{"formula": "SrEu4Mg", "sg": "P4/mmm", "xc": "HSE06", "transverse sound velocity vt of the polycrystalline aggregate [km s⁻¹]": 1.469, "Debye temperature derived from elastic moduli [K]": 134.0}
{"formula": "Ag₅Ni₂RuTi₂", "sg": "P4/mmm", "xc": "PBEsol", "transverse sound velocity vt of the polycrystalline aggregate [km s⁻¹]": 2.346, "Debye temperature derived from elastic moduli [K]": 319.2}
{"formula": "InAg₂SbSe₄", "sg": "Cmme", "xc": "SevenNet-0 (machine-learned potential)", "transverse sound velocity vt of the polycrystalline aggregate [km s⁻¹]": 1.525, "Debye temperature derived from elastic moduli [K]": 177.8}
{"formula": "NbSe₂", "sg": "Pa3̄", "xc": "r²SCAN+D3(BJ)", "transverse sound velocity vt of the polycrystalline aggregate [km s⁻¹]": 2.320, "Debye temperature derived from elastic moduli [K]": 279.8, "expt.": "NbSe2 (P63/mmc): Debye temperature = 210 K"}
{"formula": "Hf3NbC2Si2", "sg": "P-3m1", "case": "P-3m1 order with 17% unlike pairs", "xc": "PET-MAD-S 1.6 (machine-learned potential)", "transverse sound velocity vt of the polycrystalline aggregate [km s⁻¹]": 2.990, "Debye temperature derived from elastic moduli [K]": 401.2}
{"formula": "Ni5Pd", "sg": "P4/mmm", "xc": "PBEsol", "transverse sound velocity vt of the polycrystalline aggregate [km s⁻¹]": 3.125, "Debye temperature derived from elastic moduli [K]": 465.6}
{"formula": "Mn₃Ta₂Hf", "sg": "I4/mmm", "case": "I4/mmm site ordering, fraction of unlike pairs = 67%", "xc": "MACE-MPA-0 (machine-learned potential)", "transverse sound velocity vt of the polycrystalline aggregate [km s⁻¹]": 2.842, "Debye temperature derived from elastic moduli [K]": 384.9}
{"formula": "YSi₂", "sg": "C2/m", "xc": "LDA", "transverse sound velocity vt of the polycrystalline aggregate [km s⁻¹]": 3.819, "Debye temperature derived from elastic moduli [K]": 475.3}
{"formula": "HgZnCdMgS₄", "sg": "Pmm2", "xc": "r2SCAN", "transverse sound velocity vt of the polycrystalline aggregate [km s⁻¹]": 2.075, "Debye temperature derived from elastic moduli [K]": 243.4}
{"formula": "Co₂P", "sg": "Fm3̄m", "xc": "HSE06", "transverse sound velocity vt of the polycrystalline aggregate [km s⁻¹]": 4.175, "Debye temperature derived from elastic moduli [K]": 625.6}
{"formula": "Al₂Ba₃GeSi", "sg": "C2/m", "xc": "PET-OMat-S (machine-learned potential)", "transverse sound velocity vt of the polycrystalline aggregate [km s⁻¹]": 2.114, "Debye temperature derived from elastic moduli [K]": 220.2}
{"formula": "MnCu₂SiS₃Se", "sg": "Cm", "xc": "PBEsol", "transverse sound velocity vt of the polycrystalline aggregate [km s⁻¹]": 2.505, "Debye temperature derived from elastic moduli [K]": 316.3}
{"formula": "SnCaS₂", "sg": "Imma", "xc": "PET-OMat-S+D3(BJ) (machine-learned potential)", "transverse sound velocity vt of the polycrystalline aggregate [km s⁻¹]": 2.870, "Debye temperature derived from elastic moduli [K]": 332.0}
{"formula": "Si₄AsN₃O₂", "sg": "Cc", "case": "P1 site ordering, fraction of unlike pairs = 31%", "xc": "MACE-MPA-0 (machine-learned potential)", "transverse sound velocity vt of the polycrystalline aggregate [km s⁻¹]": 4.349, "Debye temperature derived from elastic moduli [K]": 598.2}
{"formula": "Pd₂TiZrSi₂", "sg": "I4̄", "xc": "PET-OMat-S (machine-learned potential)", "transverse sound velocity vt of the polycrystalline aggregate [km s⁻¹]": 2.022, "Debye temperature derived from elastic moduli [K]": 257.8}
{"formula": "SeO₂", "sg": "Fm3̄m", "xc": "BEEF-vdW", "transverse sound velocity vt of the polycrystalline aggregate [km s⁻¹]": 2.964, "Debye temperature derived from elastic moduli [K]": 444.2}
{"formula": "SnAl₂ZnN₄", "sg": "Pm", "xc": "r2SCAN", "transverse sound velocity vt of the polycrystalline aggregate [km s⁻¹]": 4.274, "Debye temperature derived from elastic moduli [K]": 620.4}
{"formula": "UAsSe", "sg": "P4/nmm", "xc": "PBEsol", "transverse sound velocity vt of the polycrystalline aggregate [km s⁻¹]": 2.225, "Debye temperature derived from elastic moduli [K]": 268.1}
{"formula": "ZnCu₂GeSTe₃", "sg": "Amm2", "xc": "PET-MAD-S 1.6 (machine-learned potential)", "transverse sound velocity vt of the polycrystalline aggregate [km s⁻¹]": 1.981, "Debye temperature derived from elastic moduli [K]": 225.9}
{"formula": "Ag₃Cr", "sg": "I4/mmm", "xc": "HSE06", "transverse sound velocity vt of the polycrystalline aggregate [km s⁻¹]": 1.523, "Debye temperature derived from elastic moduli [K]": 197.1}
{"formula": "UPt2In", "sg": "I4/mmm", "xc": "PBEsol", "transverse sound velocity vt of the polycrystalline aggregate [km s⁻¹]": 1.180, "Debye temperature derived from elastic moduli [K]": 149.3}
{"formula": "AlGaAsSb", "sg": "Pmc2₁", "xc": "r2SCAN", "transverse sound velocity vt of the polycrystalline aggregate [km s⁻¹]": 2.846, "Debye temperature derived from elastic moduli [K]": 317.7}
{"formula": "AlAgY", "sg": "P6̄m2", "xc": "PBEsol", "transverse sound velocity vt of the polycrystalline aggregate [km s⁻¹]": 2.735, "Debye temperature derived from elastic moduli [K]": 328.9}
{"formula": "YTaO4", "sg": "Cmc21", "xc": "PBEsol", "transverse sound velocity vt of the polycrystalline aggregate [km s⁻¹]": 3.180, "Debye temperature derived from elastic moduli [K]": 445.3}
{"formula": "VMo3B4", "sg": "P-1", "xc": "PET-OMAD-S (machine-learned potential)", "transverse sound velocity vt of the polycrystalline aggregate [km s⁻¹]": 4.530, "Debye temperature derived from elastic moduli [K]": 698.0}
{"formula": "Mg₂Cd₃Se₄Te", "sg": "Imm2", "xc": "r2SCAN", "transverse sound velocity vt of the polycrystalline aggregate [km s⁻¹]": 1.829, "Debye temperature derived from elastic moduli [K]": 199.4}
{"formula": "MoCo7", "sg": "P-6m2", "xc": "PBEsol", "transverse sound velocity vt of the polycrystalline aggregate [km s⁻¹]": 3.617, "Debye temperature derived from elastic moduli [K]": 544.3}
{"formula": "Ru", "xc": "r2SCAN", "transverse sound velocity vt of the polycrystalline aggregate [km s⁻¹]": 4.092, "Debye temperature derived from elastic moduli [K]": 567.1, "expt.": "transverse speed of sound = 3.93 km/s (single crystal, 295 K), Debye temperature = 600 K (hexagonal)"}
{"formula": "MgSr₂BaTe₄", "sg": "P2/m", "xc": "r2SCAN", "transverse sound velocity vt of the polycrystalline aggregate [km s⁻¹]": 2.021, "Debye temperature derived from elastic moduli [K]": 201.5}
{"formula": "CdCa₂O₃", "sg": "Immm", "xc": "PBEsol", "transverse sound velocity vt of the polycrystalline aggregate [km s⁻¹]": 3.631, "Debye temperature derived from elastic moduli [K]": 508.3}
{"formula": "FeMnCsCl₆", "sg": "P3̄1c", "xc": "MACE-MPA-0 (machine-learned potential)", "remark": "not the ground state", "transverse sound velocity vt of the polycrystalline aggregate [km s⁻¹]": 1.639, "Debye temperature derived from elastic moduli [K]": 170.9}
{"formula": "PbLi₂O₃", "sg": "Cmc2₁", "xc": "PBEsol", "transverse sound velocity vt of the polycrystalline aggregate [km s⁻¹]": 1.934, "Debye temperature derived from elastic moduli [K]": 278.3}